{"compound": "LiNbO3-type ZnSnO3", "space_group": "R3c", "method": "r2SCAN meta-GGA", "electron effective mass [electron masses]": 0.22}
{"compound": "orthorhombic Cl2Pb", "system": "+2.25% shear strain between [010] and [100]", "method": "HSE06 hybrid DFT", "computed smallest direct gap [eV]": 5.045, "hole mass (harmonic mean over directions) [m_e]": 1.686, "observed": "Cl2Pb (Pnma): band gap = 4.86 eV (probably a direct gap, at an unstated temperature, from optical spectra, on microcrystals embedded in NaCl)"}
{"compound": "tetragonal Hg2S4SeZn3", "space_group": "I-4m2, No. 119", "method": "r2SCANh", "computed band gap [eV]": 1.24}
{"compound": "orthorhombic AgAsCu2S4", "space_group": "Pmn21, No. 31", "method": "B1WC", "computed band gap [eV]": 1.25}
{"compound": "cristobalite-like GeSe2", "space_group": "I-42d, No. 122", "method": "r2SCAN meta-GGA", "bulk modulus [GPa]": 20}
{"compound": "tetragonal CMn2Si2Ti2", "space_group": "I4/mmm, No. 139", "method": "r2SCAN meta-GGA", "magnetic moment [μB per atom]": 0.48}
{"compound": "rhombohedral F8InNa5", "space_group": "R-3m, No. 166", "system": "started as R-3m", "method": "PET-MAD-S 1.6 (machine-learned potential)", "volume [Å³ per atom]": 14.7}
{"compound": "tetragonal O10Si3Sr4", "space_group": "I4/mmm, No. 139", "method": "SevenNet-0 (machine-learned potential)", "bulk modulus [GPa]": 152}
{"compound": "orthorhombic Ca2Co3NiSi4", "space_group": "C222, No. 21", "method": "r2SCAN meta-GGA", "density of states within about 0.2 eV of the Fermi level [states/eV per atom]": 0.490}
{"compound": "tetragonal AgAlSe2", "space_group": "P-4m2, No. 115", "method": "r2SCAN meta-GGA", "energy relative to the I-42d order [meV/atom]": 37.14}
{"compound": "trigonal Hg4S3Te3Zn2", "space_group": "P3m1, No. 156", "method": "DFT (PBEsol)", "remark": "without LO-TO splitting", "highest zone-center phonon [cm⁻¹]": 309}
{"compound": "cubic O6PbSr2U", "space_group": "Fm-3m, No. 225", "method": "DFT (PBEsol)", "computed band gap [eV]": 0.93}
{"compound": "orthorhombic CrN4NbV2", "space_group": "Cmmm, No. 65", "method": "r2SCAN meta-GGA", "density of states within about 0.2 eV of the Fermi level [states/eV per atom]": 0.518, "spin polarisation near the Fermi level [%]": 33.85, "largest spin moment on one atom [μB]": 2.769}
{"compound": "rhombohedral In6O12W", "space_group": "R-3, No. 148", "method": "DFT (PBEsol)", "formation energy [eV per atom]": -1.78}
{"compound": "orthorhombic Pb3Si3Sn2", "space_group": "Amm2, No. 38", "system": "+0.75% biaxial strain in the (001) plane", "method": "DFT (PBEsol)", "volume [Å³ per atom]": 31.1}
{"compound": "orthorhombic Cu5Mo2Rh", "space_group": "Amm2, No. 38", "method": "PET-OMat-S (machine-learned potential)", "remark": "without LO-TO splitting", "highest zone-center phonon [cm⁻¹]": 242}
{"compound": "cubic AgAsNi", "space_group": "F-43m, No. 216", "method": "PET-OMat-S (machine-learned potential)", "volume [Å³ per atom]": 16.8}
{"compound": "InZrSc5Sn", "space_group": "Amm2", "method": "MACE-MPA-0 (machine-learned potential)", "formation energy [eV per atom]": -0.37}
{"compound": "SrPd2In", "space_group": "P63/mmc", "method": "DFT (PBEsol)", "formation energy [eV per atom]": -0.62}
{"compound": "rhombohedral Hg2Pb2Se5Sn", "space_group": "R3m, No. 160", "method": "DFT (PBEsol)", "volume [Å³ per atom]": 25.6}
{"compound": "Zn2Cd2S2SeTe", "space_group": "Ama2", "method": "GAM", "electron effective mass [electron masses]": 0.10}
{"compound": "trigonal C3Si2Ta", "space_group": "P3m1, No. 156", "method": "r2SCAN+rVV10", "volume [Å³ per atom]": 11.0}
{"compound": "rhombohedral Ba4CuLi3Pd4Zn4", "space_group": "R3m, No. 160", "method": "r2SCAN meta-GGA", "volume [Å³ per atom]": 24.0}
{"compound": "Ca6MoW3O18", "space_group": "R3", "method": "MACE-MPA-0 (machine-learned potential)", "bulk modulus [GPa]": 73}